We ran LDA on Hf2Nb2C3 in C2/m (remark: doubtful: it includes the strain energy of another functional's geometry) and found that its formation energy is -0.82 eV/atom.

When Cs$_4$Au$_2$AsP in #38 (-1.6% uniaxial strain parallel to [100]) is calculated with r2SCAN, the average volume per atom is 35.9 Å3/atom.

When GeBr4 in I-42m (at 1.5 GPa) is calculated with r2SCAN+D3(BJ), the average electron effective mass is 1.01 mₑ.

When GdLa2O4Cl in P4/mmm is calculated with r2SCAN, the total magnetic moment per atom is 0.88 μB per atom.

When Sb2SSe2 in Cc is calculated with PBEsol (remark: doubtful), the ε$_∞$ (isotropic average) is 14.32 and the n$_{avg}$ (long-wavelength limit, mean over directions) is 3.784.

We ran PBEsol on ZnHg4Se2Te3 in C2/m and found that its average volume per atom is 24.7 Å3/atom.

When the tin manganese telluride Sn$_2$MnTe$_4$ in #166 is calculated with r2SCAN+rVV10, the ρ$_{calc}$ is 6.319 g/cc, the average nearest-neighbor distance ⟨d$_{NN}$⟩ is 2.886 Å, the unit-cell parameter a is 4.153 Å, the c lattice constant is 42.37 Å and the Sn-site bond length averaged over the 3 nearest neighbours is 2.922 Å.

Measurements on C28H22O2S4 (P21/c) at ambient pressure find a volume of 10.96 Å³/atom (173 K, diffraction). When C$_{28}$H$_{22}$O$_2$S$_4$ in #14 (at 3 gigapascals) is calculated with r2SCAN+D3(BJ)-ATM, the average volume per atom is 9.2 Å3/atom.